Calculated properties

Q: What does PET-OMAD-S (machine-learned potential) give for cubic In3GaN4 [#221]?
A: The volume is 11.9 Å³/atom.

Task: estimate the rVV10 result for 6R-TaSe2 (+1% uniaxial strain along [11-20]).
Answer: volume 22.8 Å³/atom
When unstrained TaSe2 (P63/mmc) is measured, the volume is 21.75 Å³/atom (diffraction).

Task: estimate the MACE-MPA-0 (machine-learned potential) result for tetragonal WCo3 [#123].
Answer: volume 12.1 Å³/atom
Experimentally, WCo3 (P63/mmc) has a volume of 11.69 Å³/atom (diffraction).

Q: What does HSE12s give for cubic KHgBr3 [#221]?
A: The volume is 34.3 Å³/atom.

Task: estimate the PBEsol result for monoclinic ZrPt2S4Te2 [#12].
Answer: volume 22.6 Å³/atom

Task: estimate the LDA result for orthorhombic SnSi4C [#44] (-1.2% biaxial strain in the (001) plane).
Answer: volume 17.5 Å³/atom

Q: What does r²SCAN+SOC give for monoclinic AuAl [#11]?
A: The volume is 17.0 Å³/atom.

Q: What does PBEsol give for orthorhombic BaRuN3 [#26]?
A: The volume is 17.5 Å³/atom.